Calculated properties

[r2SCAN] CdZn₃SeTe₃ (R3m, #160), Ga_Cd, 1 in 4: calculated largest spacing between adjacent energy levels near the Fermi level = 0.666 eV, calculated highest occupied to lowest unoccupied eigenvalue gap = 0.000 eV
[rSCAN] delafossite CuGaO2 (R-3m), S substituting for O, 12.5% S: calculated largest spacing between adjacent energy levels near the Fermi level = 1.228 eV, calculated highest occupied to lowest unoccupied eigenvalue gap = 1.228 eV [lab value: undoped CuGaO2 (R-3m): band gap = 2.55 eV (powder, optical absorption)]
[HSE06] cubic double perovskite Sr₂AlTaO₆, Hg_Al, 1 in 4 (remark: doubtful): calculated largest spacing between adjacent energy levels near the Fermi level = 3.684 eV, total spin magnetic moment of the cell = 0.250 μB, largest on-site spin moment = 0.057 μB
[HSE06] Be2HgZn3Te6 (Cm): calculated largest spacing between adjacent energy levels near the Fermi level = 1.919 eV, calculated highest occupied to lowest unoccupied eigenvalue gap = 1.919 eV
[r2SCAN] chalcopyrite CuInTe₂, Sc_Cu, 1 in 8 (remark: doubtful: the moment doesn't fit the electron count, so bands are partly filled on this k-mesh): calculated largest spacing between adjacent energy levels near the Fermi level = 0.374 eV, calculated highest occupied to lowest unoccupied eigenvalue gap = 0.000 eV [lab value: undoped CuInTe2 (I-42d): band gap = 0.95 eV]
[CAM-B3LYP] Ba₃Sr₄O₇ (Immm, #71), Ca_Sr (site 2 of 2), 1 in 8: calculated largest spacing between adjacent energy levels near the Fermi level = 7.032 eV, calculated highest occupied to lowest unoccupied eigenvalue gap = 7.032 eV
[LDA] beta′-MoO₃ (P2₁/c, #14): calculated largest spacing between adjacent energy levels near the Fermi level = 1.623 eV, calculated highest occupied to lowest unoccupied eigenvalue gap = 1.623 eV [lab value: MoO3 (orthorhombic alpha-MoO3, Pnma): band gap = 3.2 eV]
[HSE06] In₆NP₄As (R3, #146): calculated largest spacing between adjacent energy levels near the Fermi level = 0.471 eV, calculated highest occupied to lowest unoccupied eigenvalue gap = 0.471 eV
[HISS] Y4Zr3O12 (P-1): calculated largest spacing between adjacent energy levels near the Fermi level = 6.727 eV, calculated highest occupied to lowest unoccupied eigenvalue gap = 6.727 eV
[MVS] Ga₃AlPAs₃ (Pmm2, #25): calculated largest spacing between adjacent energy levels near the Fermi level = 1.978 eV, calculated highest occupied to lowest unoccupied eigenvalue gap = 1.978 eV
[HSE06] Cd2Zn2SeTe3 (Pm), neutral Cd vacancy (next to 2 Se and 2 Te), 32-atom cell (remark: doubtful: the run may have ended in a false, metastable or unconverged electronic or spin state): calculated largest spacing between adjacent energy levels near the Fermi level = 1.741 eV, calculated highest occupied to lowest unoccupied eigenvalue gap = 0.000 eV
[r2SCAN] Ga₅Al₂PAs₆ (I4̄m2, #119), Pᵢ×, 28-atom cell (remark: doubtful: the moment doesn't fit the electron count, so bands are partly filled on this k-mesh): calculated largest spacing between adjacent energy levels near the Fermi level = 0.683 eV, calculated highest occupied to lowest unoccupied eigenvalue gap = 0.000 eV